Computed values

Q: What does LDA give for trigonal Se (P3221)?
A: The effective mass of electrons is 0.08 mₑ.

Q: What does PBEsol give for GaCdInO4 (R3m)?
A: The effective mass of electrons is 0.15 mₑ.

Q: What does revTPSS give for Mg2SnSiAs4 (C2)?
A: The effective mass of electrons is 0.10 mₑ.

Q: What does PBEsol give for LiBiSn2O6 (R3) (at 8 GPa)?
A: The effective mass of electrons is 0.87 mₑ.

Q: What does r2SCAN give for a 2D sheet of GeSb2Se2Te2 (uniaxial strain of -2% in the sheet plane, transverse to the shortest primitive vector) (remark: doubtful)?
A: The effective mass of electrons is 0.15 mₑ.

Q: What does LDA give for BaBiO2Cl (#63) ((001) biaxial strain, ε = -2%) (remark: doubtful)?
A: The effective mass of electrons is 0.70 mₑ.

Q: What does PBE+D3(BJ) give for Mo2S3Se (#156)?
A: The effective mass of electrons is 0.57 mₑ.

Q: What does PBEsol give for Cd3Zn3STe5 (#8) ((001) biaxial strain, ε = -0.5%)?
A: The effective mass of electrons is 0.08 mₑ.

Q: What does rev-vdW-DF2 give for W2S3Te (#31)?
A: The effective mass of electrons is 0.44 mₑ.

Q: What does PBE give for ScAlIn2O6 (#146) (-1.5% [0001] uniaxial strain)?
A: The effective mass of electrons is 0.32 mₑ.

Task: estimate the GLLB-SC result for Li2TaNbO6 (#146) ((0001) biaxial strain, ε = -1%) (remark: doubtful).
Answer: effective mass of electrons 1.83 mₑ

Q: What does PBE+D3(BJ) give for rock-salt AgCl (Fm-3m) (+2.4% biaxial strain in the (111) plane, other dimensions held)?
A: The effective mass of electrons is 0.27 mₑ.
When unstrained AgCl (Fm-3m) is measured, the electron mass is 0.302 m_e.

Q: What does r2SCAN+rVV10 give for Ga2NBr (#187)?
A: The effective mass of electrons is 0.85 mₑ.

Task: estimate the PBEsol result for Cs4SnGeBr12 (#166) ([1-100]–[0001] shear strain: +1.12%).
Answer: effective mass of electrons 0.37 mₑ

Task: estimate the revTPSS result for Ruddlesden-Popper Sr2ZrO4 (#139) ((001) in-plane biaxial strain of +2.4%, no out-of-plane cell relaxation) (remark: doubtful).
Answer: effective mass of electrons 0.55 mₑ

Q: What does PBE give for MgZn2O3 (#8) (-1% [010] uniaxial strain)?
A: The effective mass of electrons is 0.22 mₑ.